MACE-MPA-0 (machine-learned potential) gives scheelite VErO4 (remark: without LO-TO splitting) a highest phonon wavenumber at q = 0 (without LO–TO splitting) of 799 cm-1. Experiment gives VErO4 (I41/amd) a highest zone-centre phonon of 890 cm⁻¹ (Raman).
PET-MAD-S 1.6 (machine-learned potential) predicts that Rb2AsCl5 (space group #107) (remark: without LO-TO splitting) has a highest phonon wavenumber at q = 0 (without LO–TO splitting) of 380 cm-1.
HSE06 gives YFrSe2 (space group #166) (+1.6% uniaxial strain along [11-20], other dimensions held) (remark: without LO-TO splitting) a highest phonon wavenumber at q = 0 (without LO–TO splitting) of 199 cm-1.
r²SCAN+D3(BJ) predicts that SO2 (space group #19) (+1.5% shear strain between [001] and [010]) (remark: without LO-TO splitting) has a highest phonon wavenumber at q = 0 (without LO–TO splitting) of 1334 cm-1. In experiments on unstrained SO2 (Aea2), the highest zone-centre phonon is 1322 cm⁻¹ (infrared absorption).
PBEsol predicts that V2Mn3O8 (space group #2) (on the lattice of Zn3V2O8) (remark: without LO-TO splitting) has a highest phonon wavenumber at q = 0 (without LO–TO splitting) of 815 cm-1.
r2SCAN predicts that La2BaSe3 (space group #164) (+2.4% shear strain between [11-20] and [0001]) (remark: without LO-TO splitting) has a highest phonon wavenumber at q = 0 (without LO–TO splitting) of 184 cm-1.
PBEsol predicts that InTi2C (space group #194) (remark: without LO-TO splitting) has a highest phonon wavenumber at q = 0 (without LO–TO splitting) of 650 cm-1.
PBEsol predicts that VHfCa2Sb4 (space group #10) (on the lattice of Ca2HfZrSb4) (remark: without LO-TO splitting) has a highest phonon wavenumber at q = 0 (without LO–TO splitting) of 194 cm-1.
r2SCAN gives ZnAuZr2 (space group #123) (remark: without LO-TO splitting) a highest phonon wavenumber at q = 0 (without LO–TO splitting) of 182 cm-1.
LDA gives Pb2Zn2S3Te (space group R3m) (remark: without LO-TO splitting) a highest phonon wavenumber at q = 0 (without LO–TO splitting) of 318 cm-1.
PBEsol gives AgScSSe (space group #160) (remark: without LO-TO splitting) a highest phonon wavenumber at q = 0 (without LO–TO splitting) of 346 cm-1.
PBEsol gives Al2GaScN4 (space group #6) (remark: without LO-TO splitting) a highest phonon wavenumber at q = 0 (without LO–TO splitting) of 752 cm-1.
MACE-MPA-0 (machine-learned potential) gives CuAcTeO6 (space group #149) (remark: without LO-TO splitting) a highest phonon wavenumber at q = 0 (without LO–TO splitting) of 646 cm-1.
PET-MAD-S 1.6 (machine-learned potential) gives PdAlSrGe2 (space group #119) (remark: without LO-TO splitting) a highest phonon wavenumber at q = 0 (without LO–TO splitting) of 302 cm-1.
r2SCAN gives CuMg2As2O8 (space group P-1) (remark: without LO-TO splitting) a highest phonon wavenumber at q = 0 (without LO–TO splitting) of 895 cm-1.
PET-OMAD-S (machine-learned potential) predicts that MgGa2SnN4 (space group I-42m) (remark: without LO-TO splitting) has a highest phonon wavenumber at q = 0 (without LO–TO splitting) of 641 cm-1.
HSE06 predicts that β-MoB2 (remark: without LO-TO splitting) has a highest phonon wavenumber at q = 0 (without LO–TO splitting) of 933 cm-1.
r²SCAN+D3(BJ) predicts that ordered Zr0.75Ti0.25S2 (space group #166) (at 2 GPa) (remark: without LO-TO splitting) has a highest phonon wavenumber at q = 0 (without LO–TO splitting) of 350 cm-1.
PET-OMat-S (machine-learned potential) predicts that La6TeS12 (space group R-3) (remark: without LO-TO splitting) has a highest phonon wavenumber at q = 0 (without LO–TO splitting) of 292 cm-1.
r²SCAN+D3(BJ) gives AuS2Cl (space group #20) (on the lattice of AuS2Br) (remark: without LO-TO splitting) a highest phonon wavenumber at q = 0 (without LO–TO splitting) of 643 cm-1.
PBEsol predicts that AlBaP2O8 (space group #164) (remark: without LO-TO splitting) has a highest phonon wavenumber at q = 0 (without LO–TO splitting) of 1059 cm-1.
PBEsol predicts that ZnO (space group #186) (remark: without LO-TO splitting) has a highest phonon wavenumber at q = 0 (without LO–TO splitting) of 540 cm-1.
PBEsol gives RbKZrF6 (space group P312) (remark: without LO-TO splitting) a highest phonon wavenumber at q = 0 (without LO–TO splitting) of 559 cm-1.
HSE06 gives Sn5Mg (space group #189) (remark: without LO-TO splitting) a highest phonon wavenumber at q = 0 (without LO–TO splitting) of 147 cm-1.
HSE06 predicts that Ba4As (space group #221) (remark: without LO-TO splitting) has a highest phonon wavenumber at q = 0 (without LO–TO splitting) of 108 cm-1.
r2SCAN predicts that PbSi7C2Ge6 (space group #44) (remark: without LO-TO splitting) has a highest phonon wavenumber at q = 0 (without LO–TO splitting) of 631 cm-1.
r2SCAN predicts that Ba2Sn3O8 (space group C2/m) (+1.5% biaxial strain in the (001) plane) (remark: without LO-TO splitting) has a highest phonon wavenumber at q = 0 (without LO–TO splitting) of 617 cm-1.
r2SCAN predicts that BeTe (space group #136) (remark: without LO-TO splitting) has a highest phonon wavenumber at q = 0 (without LO–TO splitting) of 504 cm-1. In experiments on BeTe (F-43m), the highest zone-centre phonon is 461 cm⁻¹ (film, Raman scattering).
r²SCAN+rVV10 gives MgGeSe2 (space group #186) (on the lattice of MgGeS2) (remark: without LO-TO splitting) a highest phonon wavenumber at q = 0 (without LO–TO splitting) of 391 cm-1.
r2SCAN predicts that AlB4P3As2 (space group R3m) (at 3 GPa) (remark: without LO-TO splitting) has a highest phonon wavenumber at q = 0 (without LO–TO splitting) of 785 cm-1.
PBEsol predicts that LiBC4N4 (space group #215) (remark: without LO-TO splitting) has a highest phonon wavenumber at q = 0 (without LO–TO splitting) of 2282 cm-1.
PBEsol0 gives rock-salt CaO (space group Fm-3m) (-1% biaxial strain in the (110) plane) (remark: without LO-TO splitting) a highest phonon wavenumber at q = 0 (without LO–TO splitting) of 319 cm-1. Measurements on unstrained CaO (Fm-3m) find a highest zone-centre phonon of 295 cm⁻¹ (infrared dielectric response).